Calculated properties

LaIrSi₃ in I4mm, #107
functional: SevenNet-0 (machine-learned potential)
volume: 18 Å³ per atom
observed: volume 17.99 Å³/atom (diffraction)

InAlAsSb(112̄0) in P3m1, #156, thickness t = 8.7 Å
functional: LDA
electron affinity: 4.0 eV

GeSi₂C₂Sn in I4̄m2, #119
functional: PET-OMAD-S (machine-learned potential)
elastic constant C44: 94.05 GPa
Poisson's ratio (Hill average): 0.262
Vickers hardness (empirical estimate): 10.69 GPa
longitudinal speed of sound in a polycrystal: 6.675 km/s
transverse speed of sound in a polycrystal: 3.791 km/s
elastic Debye temperature: 506.0 K

Al₄TeSeO₂, nanosheet
functional: r²SCAN
highest zone-centre vibration of the computed cell: 617.9 cm⁻¹

CsGaSe₃ in P2₁/c, #14
functional: PBE
mean distance from Ga to its 4 nearest neighbours: 2.449 Å

alpha-quartz germanium(IV) oxide(0001), thickness t = 15.2 Å
functional: rigid-ion Morse (force field)
surface energy: 1.2 J/m²

AlInGa2O6 in Cm
functional: LDA
mean electron mass: 0.24 electron masses

HfZr2CN2 in P-3m1, S substituting for C, 1 in 4
functional: AM05
density of states within about 0.4 eV of the Fermi level: 0.295 states/eV per atom

BaAg₂SnS₄(010) in I222, #23, thickness t = 10.7 Å
functional: r²SCAN
surface energy: 0.3 J/m²

Al₃PAs₂(112̄0) in P3m1, #156, thickness t = 8.0 Å
functional: PBE+D3(BJ)
ionization potential: 5.5 eV

PdTe2 in P-3m1, (10-10) surface, 7.0 Å film
functional: PBEsol
work function: 4.8 eV

Ti₄CN₃ in R3̄m, #166, point defect O(C), site fraction 1/4
functional: PBEsol
substitution energy: -3.7 eV

YSc₂InN₄ in C2/m, #12
functional: PBEsol
energy of formation: -1.4 eV per atom

TaN in P-3m1, neutral H interstitial, 36-atom cell, N-rich
functional: WC
remark: doubtful: it includes the strain energy of another functional's geometry
defect formation energy: 1.2 eV

Mo2Se3Te in P3m1, neutral Se-on-Mo antisite (next to 6 Se), 24-atom cell
functional: PBE+D3(BJ)
mean outward shift of the defect site's first shell of neighbours: 0.097 Å
largest shift of a host atom: 0.218 Å

AgCu₂Sn, thin film exposing the (100) face, around 9 Å in thickness, indices relative to the ordered structure's axes
functional: PBEsol
density of states within about 0.2 eV of the Fermi level: 0.299 states/eV per atom